PBEsol predicts that α′-Ag3In in No. 221 has a cell length a of 4.140 angstrom, a calculated density of 10.26 g/cm³, a nearest-neighbor distance averaged over all atoms of 2.927 angstrom, a shortest bond length from In to its first coordination sphere of 2.927 angstrom and a d_max from In to its first coordination shell of 2.927 angstrom. In the lab, Ag3In (Pm-3m) shows a = 4.144 Å (diffraction).
PBEsol predicts that WMo3 in No. 123 has a cell length a of 3.136 angstrom, a c of 6.273 angstrom, a calculated density of 12.70 g/cm³ and a nearest-neighbor distance averaged over all atoms of 2.715 angstrom.